Calculated properties

1. tetragonal Mn-Ni-Al compound MnNiAl2 (P4/mmm, tetragonal), (110) facet, t_film = 5.9 Å: LDA magnetization M 0.57 μB/atom
2. trigonal barium cadmium phosphide BaCd2P2 (P-3m1, trigonal): HSE06@PBE theoretical bandgap energy 1.39 eV [measured: band gap 1.51 eV (extrapolated with Varshni's formula, for 0 K, by photoluminescence)]
3. Cu3NbSe4 (P-42m), Ta substituting for Nb, under -3% of biaxial strain in the (001) plane (on the ordered crystal's own axes), 1 in 4: r2SCAN theoretical largest eigenvalue gap in the neighborhood of the Fermi level 1.358 eV, theoretical E_LUMO − E_HOMO 1.358 eV [measured: undoped Cu3NbSe4 (P-43m): band gap 2.14 eV (powder, optical absorption)]
4. WC-type NNb, (11-20) facet, t_film = 8.8 Å: r2SCAN surface energy γ 3.20 J/m2
5. Pb8SeS3Te4 (R-3m): MACE-MPA-0 (machine-learned potential) θ_D from the mean sound velocity 175.7 K
6. GaAl3O6 (R3), Sn substituting for Al (site 2 of 3), 16.7% Sn: r²SCAN0 theoretical largest eigenvalue gap in the neighborhood of the Fermi level 3.304 eV, theoretical E_LUMO − E_HOMO 1.244 eV, maximum local spin moment 0.371 μB [measured: GaAl3O6 (alloy, R-3c): band gap 7.88 eV (film, XPS energy-loss onset)]
7. zinc selenide ZnSe, (110) film, with a thickness of about 8 Å: PBEsol CBM depth below vacuum 3.78 eV
8. monoclinic Ti-Al compound TiAl4 (C2/m, monoclinic), (100) facet, t_film = 3.6 Å: LDA DOS within ~0.2 eV of E_F 1.103 states/eV per atom
9. cubic V-Co-Sn compound VCo2Sn (Fm-3m, cubic), (110) facet, t_film = 8.4 Å: LDA (remark: doubtful: it includes the strain energy of another functional's geometry) surface energy γ 1.61 J/m2
10. Ni8Ge5Si3 (Pm): r2SCAN DOS within ~0.4 eV of E_F 0.281 states/eV per atom
11. trigonal cobalt nickel silicide Co2NiSi6 (P-3m1, trigonal), (10-10) facet, t_film = 13.0 Å: LDA (remark: doubtful: it includes the strain energy of another functional's geometry) surface energy γ 2.33 J/m2
12. trigonal indium gallium aluminum antimonide InGaAlSb3 (P3m1, trigonal): PBEsol lattice parameter a 4.439 Å, unit cell dimension c 10.85 Å
13. C49 TiSi2 (Cmcm): LDA atomic volume 13.6 Å3/atom [measured: TiSi2 (Fddd): volume 14.14 Å³/atom (diffraction)]
14. orthorhombic CGe2Si (Pmn2_1, orthorhombic): PBEsol theoretical bandgap energy 0.00 eV
15. B4 MgO, (10-10) facet, t_film = 11.4 Å: MS2 CBM depth below vacuum 2.35 eV [measured: MgO (rocksalt, Fm-3m): electron affinity 0.85 eV (300 K)]
16. cubic Cl6CsRbScTl (F-43m, cubic): LDA directionally averaged hole effective mass (harmonic mean) 0.585 m_e, maximum phonon frequency at Γ (simulation cell) 314.6 cm⁻¹
17. monoclinic yttrium scandium nitride YSc5N6 (C2/m, monoclinic): r2SCAN lattice parameter a 16.82 Å, lattice constant b 3.238 Å, unit cell dimension c 5.613 Å, density 4.583 g/cm^3, average nearest-neighbor distance 2.255 Å, β angle of the conventional unit cell 109.5 degrees
18. wurtzite OZn (P6_3mc, hexagonal), (10-10) facet, t_film = 5.6 Å: HSE06@PBE theoretical bandgap energy 2.98 eV [measured: bulk OZn (P63mc): band gap 3.44 eV]
19. tetragonal FNSrZn (P4/nmm, tetragonal), (100) facet, t_film = 7.3 Å: HSE06@PBE CBM depth below vacuum 3.31 eV
20. orthorhombic Ni-Sn compound Ni3Sn (Pmmn, orthorhombic), (100) facet, t_film = 4.2 Å: MACE-MPA-0 (machine-learned potential) surface energy γ 1.26 J/m2
21. rhombohedral titanium tin oxide TiSn3O8 (R-3, rhombohedral): rigid-ion Morse (force field) atomic volume 10.8 Å3/atom
22. tetragonal zirconium sulfide ZrS (P4/nmm, tetragonal), (110) facet, t_film = 10.2 Å: PBE E_vac − E_F 3.10 eV
23. orthorhombic HfO9SnSr3Ti (Amm2, orthorhombic): PBEsol (remark: doubtful) conduction-band effective mass 1.89 m_e
24. rhombohedral iron oxide Fe2O3 (R-3c, rhombohedral), (0001) facet, t_film = 6.6 Å: rigid-ion Morse (force field) surface energy γ 3.59 J/m2 [measured: Fe2O3 (haematite, R-3c): mean surface energy 1.357 J/m² (surface free energy in vacuo)]
25. antiperovskite AuCa3N: PBEsol DOS within ~0.4 eV of E_F 0.515 states/eV per atom
26. NbMoS4 (Cm): PBE+D3(BJ) DOS within ~0.4 eV of E_F 0.360 states/eV per atom
27. trigonal ordered HgS0.5Se0.5 (P3m1, trigonal): PBEsol+D3 K_0 61 GPa
28. orthorhombic Ba2I2O (Ibam, orthorhombic): PBE lattice parameter a 7.804 Å, lattice constant b 14.03 Å, unit cell dimension c 6.910 Å [measured: a = 7.492, b = 13.909, c = 6.747 Å (re-indexed published powder X-ray pattern, on the paper's own axes)]
29. monoclinic lithium cobalt fluoride LiCoF4 (P2_1/c, monoclinic): HSE06 (remark: not the ground state) theoretical bandgap energy 2.34 eV
30. ST12 Ge: HSE06 theoretical bandgap energy 0.77 eV
31. monoclinic magnesium cadmium telluride MgCd2Te3 (Cm, monoclinic): HSE06@PBE theoretical bandgap energy 2.02 eV
32. ScInN2 (P4/mmm): r²SCAN+D3(BJ)-ATM E_f -1.06 eV atom⁻¹